Computed values

When Cr$_{4}$LaSe$_{8}$ [R$\bar{3}$m, no. 166] (NSP calculation) is calculated with DFT (r2SCAN), the volume is 22.6 Å³/atom.
When SnPdMgLi [P$\bar{4}$2m, no. 111] is calculated with DFT (r2SCAN), the density is 6.259 g/cm³, the mean distance to the nearest neighbour is 2.775 Å, the lattice constant a is 6.531 Å and the lattice constant c is 6.379 Å.
When LiNiNO4 [Pnma] is calculated with PBE+U, the lattice constant a is 9.292 Å, the lattice constant b is 3.703 Å and the lattice constant c is 9.625 Å.
When CdCu$_{2}$GeS$_{2}$Te$_{2}$ [C2, no. 5] is calculated with DFT (r2SCAN) (remark: doubtful: the gap is so narrow that the bands may be crossed or inverted), the calculated band gap is 0.13 eV.
We ran SevenNet-l3i5 (machine-learned potential) on Sc$_{2}$Sr$_{4}$C [I4$_{1}$/amd, no. 141] and found that its lowest optical phonon at the zone centre (negative if imaginary) is 39.91 cm⁻¹.
When AsSeCl [P2$_{1}$/m, no. 11] is calculated with vdW-DF2, the hole mass (harmonic mean over directions) is 1.851 m_e, the shear modulus (Hill average) is 10.77 GPa, the Young's modulus (Hill average) is 27.81 GPa, the median energy of the optical transitions is 3.468 eV and the Poisson's ratio (Hill average) is 0.291.
When MgLa3Ru [Pm-3m] (-0.5% biaxial strain in the (001) plane) is calculated with MS1, the density of states within about 0.2 eV of the Fermi level is 0.910 states/eV per atom, the energy relative to the unstrained cell is 0.237 meV/atom and the mean in-plane stress, positive in tension is -0.448 GPa.
We ran DFT (LDA) on Au2SnSb [Imma] (remark: doubtful: it includes the strain energy of another functional's geometry) and found that its formation energy is 0.05 eV/atom.
We ran PBEsol+SOC on NiVPt$_{2}$Ge$_{2}$ [P$\bar{4}$m2, no. 115] and found that its magnetic moment is 0.26 μB/atom.
We ran HSE06+D3 on C$_{12}$H$_{10}$Cl$_{2}$HgN$_{2}$O$_{4}$ [P$\bar{1}$, no. 2] (-3% (001) biaxial strain) and found that its calculated smallest direct gap is 3.710 eV.
We ran PBEsol+D3(BJ) on NaAlSi [P4/nmm] (-2% biaxial strain in the (001) plane) and found that its volume is 19.0 Å³/atom. Measurements on unstrained NaAlSi (P4/nmm) find a volume of 21.03 Å³/atom (diffraction).
We ran DFT (r2SCAN) on Ti$_{4}$HfC$_{4}$P [I4/mmm, no. 139] and found that its formation energy is -0.84 eV/atom.
When HgPb$_{2}$O$_{2}$Cl$_{2}$ [C2/m, no. 12] (+2.4% (010) biaxial strain, out-of-plane dimension fixed) is calculated with DFT (LDA), the calculated smallest direct gap is 2.509 eV.
When Ga$_{3}$NAs$_{2}$ [P3m1, no. 156] is calculated with DFT-PBEsol, the formation energy is -0.12 eV/atom.
When HgAuS [Cmcm, no. 63] is calculated with PET-OMAD-S (machine-learned potential) (remark: doubtful: it relaxed to a cell whose proportions differ from the given one's by over 8%), the volume is 23.6 Å³/atom.
We ran AM05 on Nb4MnRu [Pmma] and found that its density of states within about 0.4 eV of the Fermi level is 0.777 states/eV per atom.
We ran MS-PBEl on FeS [P-6m2] (remark: not the ground state) and found that its magnetic moment is 1.87 μB/atom.
When a free-standing 2D crystal of Ge$_{2}$Bi$_{2}$Se$_{5}$ (under an in-plane biaxial strain of +1%) is calculated with DFT-PBEsol, the ionization potential is 5.49 eV.
We ran DFT-PBEsol on ordered Hf$_{0.25}$Zr$_{0.5}$Ti$_{0.25}$O$_{2}$ [C222, no. 21] (-1.5% (010) biaxial strain) and found that its energy relative to the unstrained cell is 5.185 meV/atom and its mean in-plane stress, positive in tension is -3.968 GPa.
We ran SevenNet-0+D3(BJ) (machine-learned potential) on C$_{2}$H$_{6}$Cl$_{5}$SeTa [Cmc2$_{1}$, no. 36] and found that its volume is 17.3 Å³/atom.
We ran DFT (r2SCAN) on ordered Zr$_{0.5}$Ti$_{0.5}$NiGe [Pmn2$_{1}$, no. 31] and found that its formation energy is -0.76 eV/atom.
When Cd2PtSn [Cmc21] is calculated with optB88-vdW, the calculated band gap is 0.00 eV.
We ran PBEsol+SOC on AlMo$_{3}$ [Fm$\bar{3}$m, no. 225] (keeping the Fe$_{3}$Al lattice) and found that its density of states within about 0.2 eV of the Fermi level is 0.514 states/eV per atom.
When InGa$_{2}$PAs$_{2}$ [P3m1, no. 156] is calculated with PET-OMAD-S (machine-learned potential), the volume is 23.6 Å³/atom.
When Si$_{2}$CN$_{4}$ [Aea2, no. 41] is calculated with DD-RSH-CAM, the calculated smallest direct gap is 7.514 eV.
When HfZrCo2Cu2Zn2 [P-4m2] is calculated with DFT-PBEsol, the formation energy is -0.19 eV/atom.
When VTaNb$_{2}$Ge$_{2}$ [Immm, no. 71] is calculated with SG4, the density of states within about 0.2 eV of the Fermi level is 0.635 states/eV per atom.
We ran SevenNet-0 (machine-learned potential) on PdNiFe$_{2}$ [P4/mmm, no. 123] and found that its shear modulus (Hill average) is 38.96 GPa, its Young's modulus (Hill average) is 105.8 GPa, its elastic constant C11 is 133.9 GPa, its elastic constant C12 is 129.3 GPa, its elastic constant C13 is 88.71 GPa and its elastic constant C33 is 241.1 GPa.
We ran DFT (r2SCAN) on ordered ZrSi$_{0.5}$Ge$_{0.5}$O$_{4}$ [I$\bar{4}$m2, no. 119] and found that its formation energy is -3.14 eV/atom.
We ran CHGNet 0.3.0 (machine-learned potential) on ordered Al$_{0.5}$Ga$_{1.5}$O$_{3}$ [R3, no. 146] (+3% (0001) biaxial strain) and found that its volume is 10.0 Å³/atom.
We ran optB88-vdW on CoTaTe$_{5}$ [Cmcm, no. 63] and found that its calculated band gap is 0.00 eV.
We ran MACE-MPA-0 (machine-learned potential) on Cu$_{3}$AsSeS$_{3}$ [Ama2, no. 40] and found that its bulk modulus is 60 GPa.